First-principles data

| Crystal | Symmetry | System | Method | Remark | Result | measured |
|---|---|---|---|---|---|---|
| PdSnTi(0001) | P6<sub>3</sub>mc, no. 186 | - | r2SCAN | may be polar | surface energy γ 1.5 J/m^2 | - |
| Ge<sub>4</sub>N<sub>8</sub>NbW | Pmma, no. 51 | - | r2SCAN | - | minimum plasma energy over polarizations 0.10 eV; second-highest principal plasma energy divided by the highest 0.90; solar absorptance α<sub>s</sub> (flat surface) 76 %; visible light transmission (VLT) at 200 nm film thickness 22 %; localized surface plasmon resonance quality factor −ε<sub>1</sub>/ε<sub>2</sub> at 555 nm 0.00; reflectivity R(λ = 555 nm) 22 % | - |
| Al<sub>2</sub>MgN<sub>4</sub>Si | Pmn2<sub>1</sub>, no. 31 | temperature: 300 | r²SCAN+rVV10 | - | c-axis lattice thermal conductivity at 300 K from the Boltzmann transport equation with r2SCAN 109.91 W/(m K) | - |
| Cu<sub>4</sub>HfLu<sub>3</sub>Sn<sub>4</sub> | P-43m, no. 215 | - | phonons alone in r²SCAN, at 300 K | - | electron λ<sub>mfp</sub> (300 K, r2SCAN) 15.6 nm | - |
| BaLa2MnO5 | I4/mcm | - | r²SCAN+U | - | shear modulus 52 GPa; modulus of elasticity in tension 135 GPa | - |
| CsTlZrTe3 | P21/c | - | r2SCAN | - | magnetic moment per atom 0.0 μB per atom | - |
| CsP<sub>2</sub>Pd<sub>2</sub> | I4/mmm, no. 139 | - | r2SCAN | - | volumetric mass density 5.57 g/cc; signed distance to the hull of all other phases (positive above) 80 meV atom⁻¹; atomization energy per atom 3.66 eV atom⁻¹; density of states at the Fermi energy 0.43 per eV per atom | - |
| scheelite-type GeO<sub>4</sub>Zr | - | temperature: 300 | r2SCAN | - | c-axis lattice thermal conductivity at 300 K from the Boltzmann transport equation with r2SCAN 9.53 W/(m K); r2SCAN lattice thermal conductivity to linear CTE ratio κ<sub>L</sub>/α at 300 K 2.74 MW/m | - |
| cubic Hf3N4 | I-43d | - | HSE06 | - | atomic volume 11 Å3/atom | volume = 10.75 Å³/atom (diffraction) |
| ordered Hf<sub>0.875</sub>Ti<sub>0.125</sub>O<sub>2</sub> | P1, no. 1 | - | Boltzmann equation in the hybrid HSE06 | - | κ<sub>C</sub>/(κ<sub>P</sub> + κ<sub>C</sub>) at 300 K (phonon BTE, HSE06) 18.30 %; maximum-to-minimum directional phonon thermal conductivity ratio at 300 K from HSE06 1.4; lowest principal lattice thermal conductivity κ<sub>lat</sub> at T = 300 K with the HSE06 hybrid functional 2.98 W/(m K); mode-averaged phonon linewidth normalized by frequency at 300 K with the HSE06 hybrid functional 2.5 %; direction-averaged lattice thermal conductivity κ<sub>lat</sub> at 300 K from the HSE06 phonon BTE 3.51 W/(m K) | - |
| Ge<sub>3</sub>Se<sub>2</sub>Te | P3m1, no. 156 | - | r²SCAN+rVV10 | - | a-axis lattice thermal conductivity at 300 K (r2SCAN, phonon BTE) 2.55 W/(m K); κ<sub>L</sub> along b at 300 K (r2SCAN, phonon BTE) 2.55 W/(m K); c-axis lattice thermal conductivity at 300 K from the Boltzmann transport equation with r2SCAN 1.23 W/(m K); phonon mean free path at 50% cumulative lattice thermal conductivity at 300 K (BTE, r2SCAN) 7.8 nm; Tr(κ<sub>L</sub>)/3 of the isotopically pure material at 300 K (BTE, r2SCAN functional) 2.14 W/(m K); relative weight of four-phonon processes in the scattering of heat-conducting phonons at 300 K (r2SCAN Boltzmann transport) 10.4 % | - |
| Al<sub>3</sub>C<sub>5</sub>Zr<sub>3</sub> | P6<sub>3</sub>/mmc, no. 194 | wavelength: 690, thickness: 10 | r²SCAN+rVV10 | - | color coordinate a* 6; CIE 1976 colour parameter b* -7; CIELAB chroma C*<sub>ab</sub> 9; solar absorptance α<sub>s</sub> (flat surface) 59 %; visible light transmission (VLT) at 10 nm film thickness 55 %; width of the energy window where the principal components of Re ε differ in sign 0.73 eV | - |